Calculated properties

In the lab, WS2 (R3m) shows an electron affinity of 3.62 eV (film, 1 layer, inverse photoemission with UPS). When a two-dimensional crystal of tungsten(IV) sulfide (WS₂) in P6₃/mmc (1 monolayer) is calculated with HSE06@PBE, the electron affinity χ is 3.4 eV.
We ran r²SCAN+D3(BJ) on a two-dimensional crystal of ordered W₀.₇₅Mo₀.₂₅S₁.₇₅Te₀.₂₅ in Cm (2-layer) (remark: doubtful) and found that its electron affinity χ is 3.7 eV.
We ran DFT (PBEsol) on an ordered Ga₀.₅Al₀.₅P₀.₅Sb₀.₅(112̄0) slab in P3m1 (8.2 Å slab) and found that its electron affinity χ is 3.9 eV.
When a GaSc₂N₃(101̄0) slab in P3̄m1 (10.9 Å slab) is calculated with DFT (PBE), the electron affinity χ is 3.2 eV.